First-principles data

With DFT-PBEsol, we obtain for platinum nickel silicide (Pt₃Ni₄Si) [P4/mmm] (under 9 GPa) a net moment of 0.20 μB/atom.
With v2-sregTM, we obtain for strontium iron selenide (SrFe₂Se₄) [I4/m] (+1.6% biaxial strain parallel to (001)) a net moment of 0.63 μB/atom.
Calculations on Ba₃HfTiMnO₉ [P3m1] with mBJ yield a net moment of 0.20 μB/atom.
With DFT-PBEsol, we obtain for Fe4P5O13 [P-1] (remark: not the ground state; doubtful: the cells may be in different spin or electronic states, so their differences needn't come from the stated change) a net moment of 0.77 μB/atom.
With DFT-PBEsol, we obtain for lithium nickel bromide (Li₂NiBr₅) [Cm] (+0.8% biaxial strain parallel to (010)) a net moment of 0.00 μB/atom.
With DFT-PBEsol, we obtain for Ta₃Co₄Ag intermetallic [P3m1] a net moment of 0.61 μB/atom.
Calculations on strontium calcium ruthenium oxide (Sr₂CaRuO₆) [I4/m] (-2.4% (001) biaxial strain, out-of-plane dimension fixed) with DFT-PBEsol yield a net moment of 0.20 μB/atom.
With DFT-PBEsol, we obtain for Sc4WMn5 [P4/mmm] (spins alternating (110) planes) a net moment of 0.00 μB/atom.
Calculations on VFeCoNi intermetallic [Pmmm] with DFT (LDA) yield a net moment of 0.33 μB/atom.
With DFT-PBEsol, we obtain for manganese diboride [P6/mmm] (under uniaxial strain of -1.2% in the [0001] direction) a net moment of 0.00 μB/atom. In the lab, unstrained MnB2 (P6/mmm) shows a saturation moment per atom of 0.19 μB (per Mn atom, corrected for Mn3B4 impurity).
With vdW-DF-cx, we obtain for iron rhodium silicide (Fe₃RhSi₄) [R3] a net moment of 0.17 μB/atom.
Calculations on FeRh2Se4 [P-1] with DFT-HSE06 (remark: doubtful: the cell isn't fully relaxed) yield a net moment of 0.00 μB/atom.
With DFT-r2SCAN, we obtain for lithium uranium sulfide (Li₂US₃) [C2/m] a net moment of 0.33 μB/atom.
Calculations on Mn2AlGaN [P4/mmm] with DFT (LDA) yield a net moment of 0.68 μB/atom.
With DFT-PBEsol, we obtain for PrScOS₂ [P4/nmm] a net moment of 0.35 μB/atom.
With PBEsol+SOC, we obtain for cesium hexafluorouranate(V) [R3̄] a net moment of 0.10 μB/atom.
Calculations on C₁₄H₁₆Cu₂N₈S₄ [P1̄] with rVV10 yield a net moment of 0.05 μB/atom.
With PBEsol+SOC, we obtain for C₄H₁₄Cl₂CoN₂O₆ [P2₁/c] a net moment of 0.10 μB/atom.
Calculations on CoCuBi intermetallic [F4̄3m] with LDA+SOC yield a net moment of 0.32 μB/atom.
With DFT-PBEsol, we obtain for cobalt gallium carbide (Co₅GaC₂) [Immm] a net moment of 0.00 μB/atom.
With DFT-HSE06, we obtain for L12 trinickel aluminide (-2% biaxial strain parallel to (001)) a net moment of 0.30 μB/atom. Experimentally, unstrained Ni3Al (L12, Pm-3m) has a saturation moment per atom of 0.0575 μB.
Calculations on VHf₂SSe₅ [Cm] with MS-PBEl yield a net moment of 0.12 μB/atom.
Calculations on CeZnMg intermetallic [P6₃/mmc] with PBEsol+SOC yield a net moment of 0.26 μB/atom.
With DFT-PBEsol, we obtain for Fe₅B₂Si [I4/mcm] a net moment of 1.01 μB/atom. In experiments on Fe5B2Si (I4/mcm), the net moment is 1.13 μB/atom (at 5 K, from the magnetisation in 5 T, on a polycrystal).